We ran DFT-PBE on CoFe2O4 (Fd-3m) (-3% biaxial strain in the (001) plane) and found that its calculated band gap is 0.0 eV. We ran PBE0@PBE on Sb4Se3SI4 (Pm) (+2% strain applied along the [100] axis) and found that its calculated band gap is 2.6 eV. When Na2LiS3 (Amm2) (at 4.5 GPa) is calculated with SCAN, the calculated band gap is 0.6 eV. We ran DFT-PBEsol on ZrTaSi2 (P2_1/m) and found that its calculated band gap is 0.0 eV. We ran DFT-PBE on HfSi2Ge3 (P3m1) and found that its calculated band gap is 0.3 eV. Measurements on In0.5Ga0.5N (alloy, wurtzite, P63mc) find a band gap of 1.75 eV (film, 295 K, optical absorption). When ordered In0.5Ga0.5N (P3m1) (P3m1-ordered, unlike-pair fraction 25%) is calculated with HSE06@PBE, the calculated band gap is 1.4 eV. We ran DFT (r2SCAN) on CoNi3Si8 (P4/mmm) (strained +3.38% in shear between [110] and [001]) and found that its calculated band gap is 0.0 eV. When Cu2S (chalcocite, P21/c) is measured, the band gap is 1.2 eV (direct). When Cu2S (Pn-3m) is calculated with DFT-PBE, the calculated band gap is 1.5 eV. When Ga3AsSb2 (Imm2) (-1.6% uniaxial strain along [100]) is calculated with TPSS, the calculated band gap is 0.0 eV. When W0.5Mo0.5Se2 (monolayer, P63/mmc) is measured, the optical gap is 1.57 eV (monolayer, 300 K, photoluminescence). When ordered W0.5Mo0.5Se2 (P-6m2) is calculated with PBEsol+D3(BJ), the calculated band gap is 0.6 eV. When NaAgS (Pnma) (P = 8 GPa) is calculated with HSE06+D3(BJ), the calculated band gap is 1.3 eV. Experimentally, Mo2S3Se (alloy, P63/mmc) has an optical gap of 1.79 eV (1 layer, photoluminescence). We ran HSE06@PBE on Mo2S3Se (P3m1) (+1% uniaxial strain along [11-20]) and found that its calculated band gap is 1.2 eV.